Simulation summary

Calculations on Sc2FeIn (P4/mmm) with PBEsol+DMFT yield a largest lasting magnetic moment of any d shell in the paramagnetic regime of 0.241 Bohr magnetons, an instantaneous d-shell moment (maximum over sites) of 1.693 Bohr magnetons and a quasiparticle mass renormalisation of 1.230.
In experiments on Ba2BiTaO6 (R-3), the band gap is 3.2 eV (film, 40 nm, optical absorption). With DD-RSH-CAM, we obtain for rhombohedral double perovskite Ba$_{2}$BiTaO$_{6}$ (at 6 GPa) a calculated smallest valence-to-conduction band gap at the same k-point of 4.069 eV and a median energy of optical transitions of 9.014 eV.
Calculations on Zn$_{4}$MnSe$_{4}$Te (I$\bar{4}$) with hybrid DFT (HSE06) yield a heat of formation of -0.85 eV per atom.
With DFT (PBEsol), we obtain for Cs$_{3}$AuGe$_{4}$ (Pmmn) (+1.2% biaxial strain in the (001) plane) an energy relative to the unstrained structure of 0.838 meV per atom and a mean in-plane stress σ$_{∥}$ (positive = tensile) of 0.395 GPa.
Calculations on CoTi3Cu4 (P4mm) with OFR2 yield a mean atomic volume of 12.9 Å^3/atom.
With DFT (r2SCAN), we obtain for CrTiH$_{5}$ (Immm) a mean atomic volume of 9.2 Å^3/atom.
Calculations on CuC$_{2}$N$_{3}$ (Pnma) (-1% biaxial strain in the (001) plane) with DFT (PBEsol) (remark: doubtful) yield a hole effective mass m$_{h}$* harmonically averaged over directions of 1.136 m0.
With MS-PBEl, we obtain for Sc6RuTe2 (P-62m) (-0.75% uniaxial strain along [1-100]) (remark: doubtful: the cells may differ in a second way, such as a distortion that only some of them made, so their differences needn't come from the stated change) a density of states within about 0.2 eV of the Fermi energy of 0.934 states/eV per atom.